ordered Mg0.5Cd0.5Se [P-4m2, #115] by DFT (PBEsol) => volume 27.0 Å³/atom
CuSbAs2 [I-42d, #122], -3% biaxial strain in the (001) plane by r2SCAN meta-GGA => volume 23.5 Å³/atom
Ba5SnS6 [C2/m, #12], -3% biaxial strain in the (100) plane by HSE06 hybrid DFT => volume 30.5 Å³/atom
Mg5ZnSe3Te3 [P3m1, #156] by PET-MAD-S 1.6 (machine-learned potential) => volume 29.1 Å³/atom
AuFeClBr3 [P1, #1] by SevenNet-l3i5+D3(BJ) (machine-learned potential) (remark: doubtful: it relaxed to a cell whose proportions differ from the given one's by over 8%) => volume 27.4 Å³/atom
Cu4ZnGa3 [R-3m] by PET-OMat-S (machine-learned potential) => volume 13.6 Å³/atom
NbS2 [P-6m2, #187] by GFN1-xTB (tight binding) (remark: doubtful: it relaxed to a cell whose proportions differ from the given one's by over 8%) => volume 15.7 Å³/atom
Ti2MnIr2PdMg2 [P-4m2, #115] by DFT (PBEsol) => volume 14.4 Å³/atom
CsNaHgBi [R3m, #160] by DFT (PBEsol) => volume 39.9 Å³/atom
Au5Sn [R32, #155] by PET-OMat-S (machine-learned potential) => volume 18.9 Å³/atom; vs observed: volume = 17.88 Å³/atom (diffraction)
ordered Hf0.5Zr0.5IrCoIn [P-4m2, #115], -2.4% biaxial strain in the (001) plane by SevenNet-0 (machine-learned potential) => volume 16.5 Å³/atom
ordered GaAs0.4Sb0.6 [I-4m2, #119] by r2SCAN meta-GGA => volume 26.3 Å³/atom
Tb3ZrAs4 [Cmmm, #65] by HSE06 hybrid DFT => volume 23.5 Å³/atom
Sr2AgHgBi2 [P3m1, #156], +1.5% biaxial strain in the (0001) plane by r2SCAN meta-GGA => volume 32.2 Å³/atom
CaIn2GeCl6 [R3, #146] by r2SCAN meta-GGA => volume 29.2 Å³/atom
Cu2MoSe4 [C2, #5] by r2SCAN+rVV10 => volume 22.8 Å³/atom